[PBEsol] SrMg2Ag in Cmcm, (001) surface, 4.2 Å film: work function φ = 2.98 eV
[PBEsol] Li2AlGaTe4 in Pc: enthalpy of formation = -0.62 eV per atom
[HISS] NaLa2TaO6 in R3, N_{O} (site 1 of 2), 1 in every 24 substituted: calculated occupied-unoccupied gap = 3.404 eV, total spin magnetic moment of the cell = 1 μ_B, maximum local spin moment = 0.727 μ_B
[optB88-vdW] Ga4Al2P3Sb3 in P3m1, Pb_{Ga} (site 2 of 4), 1 in every 12 substituted (remark: doubtful: it includes the strain energy of another functional's geometry): ΔE_sub = 1.67 eV
[LDA] Na2HgSnSe4 in I-4: orientationally averaged effective hole mass (harmonic average) = 0.430 m0
[r2SCAN] BeHgS2 in Pmn21: enthalpy of formation = -0.67 eV per atom
[PBEsol] Rb2InBiI6 in R3: bulk modulus B_0 = 13 GPa
[r2SCAN] Zr2PdCu3In2 in P-4m2, neutral v_{Pd}, 32 atoms/cell: DOS near E_F (about ±0.4 eV) = 0.294 states/eV per atom
[r2SCAN] Y3NiTe in P21/m: atomic volume = 26.2 A^3/atom
[r2SCAN] Sr2Bi2O5 in P21/c: cell length a = 7.176 Å, b lattice parameter = 7.034 Å, c lattice constant = 6.306 Å
[r2SCAN] zinc-blende ZnS in F-43m, Si substituting for S, 1 in 16: calculated largest gap near E_F = 1.569 eV, calculated occupied-unoccupied gap = 0.000 eV [measured: undoped ZnS (F-43m): band gap 3.7 eV (295 K, optical transmission)]
[r²SCAN+SOC] AuGa in Pnma, (110)-oriented surface, 9.3 Å thick film (remark: doubtful: it includes the strain energy of another functional's geometry): surface formation energy = 0.87 J/m2
[r2SCAN] zircon-type LuVO4 in I41/amd, Na substituting for Lu, 1 in 6 (remark: doubtful): total spin magnetic moment of the cell = 2 μ_B
[r2SCAN] Mo3MnGa2C2 in P3m1, (11-20)-oriented surface, 4.5 Å thick film: magnetization M = 0.46 μB/atom
[HSE12s] tetragonal Pt3Al in P4/mbm, Sn_{Pt} (site 3 of 3), 1 in every 24 substituted: DOS near E_F (about ±0.4 eV) = 0.333 states/eV per atom
[PBEsol] tristrontium aluminate (Sr3Al2O6) in I4/mmm (remark: without LO-TO splitting): top zone-centre optical mode = 719 cm-1